formula  space group  case  method  result  observed
ordered Ge0.5Si1.5C3  No. 8  pressurized to 15 GPa  r2SCAN meta-GGA  lattice parameter a 16.45 Å; unit cell dimension b 2.759 Å; lattice parameter c 4.171 Å; ρ 4.142 g/cc; ⟨d_NN⟩ 1.685 Å; shortest Si–neighbor distance in the first coordination shell 1.806 Å  -
TiZr3SSe7  P3m1  -  HSE06+D3  lattice parameter a 3.707 Å; lattice parameter c 24.91 Å; ρ 5.078 g/cc; ⟨d_NN⟩ 2.628 Å; shortest Se–neighbor distance in the first coordination shell 2.579 Å; maximum first-shell Se–neighbour separation r_max 2.683 Å  -
CdInGaSe2Te2  No. 5  pressurized to 1 GPa  r2SCAN meta-GGA  lattice parameter a 8.490 Å; unit cell dimension b 11.36 Å; lattice parameter c 6.095 Å; ρ 5.517 g/cc; ⟨d_NN⟩ 2.540 Å; shortest Ga–neighbor distance in the first coordination shell 2.427 Å  -
BaBi2ZrO6  R-3  -  r2SCAN meta-GGA  lattice parameter a 6.431 Å; lattice parameter c 14.72 Å; ρ 7.016 g/cc; ⟨d_NN⟩ 2.203 Å; shortest O–neighbor distance in the first coordination shell 2.120 Å; maximum first-shell O–neighbour separation r_max 2.120 Å  -
argyrodite Li6PO5Cl  -  -  r2SCAN meta-GGA  lattice parameter a 8.207 Å; ρ 2.260 g/cc; ⟨d_NN⟩ 1.848 Å  a = 8.223 Å (X-ray diffraction)
ordered Si0.5Ge0.5  No. 156  -  HSE06 hybrid DFT  lattice parameter a 3.919 Å; lattice parameter c 16.07 Å; ρ 3.913 g/cc; ⟨d_NN⟩ 2.401 Å; shortest Ge–neighbor distance in the first coordination shell 2.401 Å; maximum first-shell Ge–neighbour separation r_max 2.418 Å  -
Co3Al2Ge2  No. 71  biaxially strained by -0.5% in the (100) plane  r2SCAN meta-GGA  lattice parameter a 3.876 Å; unit cell dimension b 3.973 Å; lattice parameter c 11.45 Å; ρ 7.082 g/cc; ⟨d_NN⟩ 2.378 Å; shortest Al–neighbor distance in the first coordination shell 2.397 Å  -
Sc2GaN3  I4/mmm  +1% biaxial strain in the (001) plane  HSE06 hybrid DFT  lattice parameter a 3.171 Å; lattice parameter c 13.06 Å; ρ 5.100 g/cc; ⟨d_NN⟩ 2.123 Å; shortest Sc–neighbor distance in the first coordination shell 2.123 Å; maximum first-shell Sc–neighbour separation r_max 2.283 Å  -